First-principles data

* Na3LaAc2Te6 (C2/m): r2SCAN+D3(BJ) total (electronic + ionic) dielectric constant 13.4
* MgZn2Se3 (Cmc21): GGA-PBEsol total (electronic + ionic) dielectric constant 9.0
* CsRb2MgI5 (Immm): GGA-PBEsol total (electronic + ionic) dielectric constant 8.9
* Cs2AgIrCl6 (P-3m1): r²SCAN total (electronic + ionic) dielectric constant 6.2
* NaSrScF6 (P312): GGA-PBEsol total (electronic + ionic) dielectric constant 7.3
* SrIn2O4 (Pnma), (001) biaxial strain, ε = +0.8%: r²SCAN total (electronic + ionic) dielectric constant 13.8 [expt.: unstrained SrIn2O4 (Pnma): static permittivity = 11.2 (polycrystal, infrared reflectivity)]
* InGaB2N4 (R3m): r²SCAN (remark: doubtful) total (electronic + ionic) dielectric constant 17.1
* RbKNa2S2 (P4mm): r²SCAN total (electronic + ionic) dielectric constant 8.1
* YN (P63/mmc), sheared by +4.5% between the [1-100] and [11-20] axes: GGA-PBEsol (remark: doubtful) total (electronic + ionic) dielectric constant 64.1
* RbNa2CuO2 (I4/mmm): GGA-PBEsol total (electronic + ionic) dielectric constant 14.1
* CdMg3S3Se (R3m): GGA-PBEsol total (electronic + ionic) dielectric constant 7.5
* HfO2 (Pmn21), sheared by +1.12% between the [100] and [010] axes: GGA-PBEsol total (electronic + ionic) dielectric constant 20.8 [expt.: unstrained HfO2 (phase not stated): static permittivity = 25 (298 K)]
* Ba2YAg5S6 (C2/m), +1% biaxial strain in the (010) plane: GGA-PBEsol total (electronic + ionic) dielectric constant 15.8
* Ga4AlP4As (Imm2), (010) biaxial strain, ε = -0.8%: r²SCAN total (electronic + ionic) dielectric constant 11.2
* CsKAuP (P21/m), pressurized to 2 GPa: r²SCAN (remark: doubtful) total (electronic + ionic) dielectric constant 10.9
* Mg2Cd2STe3 (Cm), -2.4% biaxial strain in the (001) plane: r²SCAN total (electronic + ionic) dielectric constant 8.6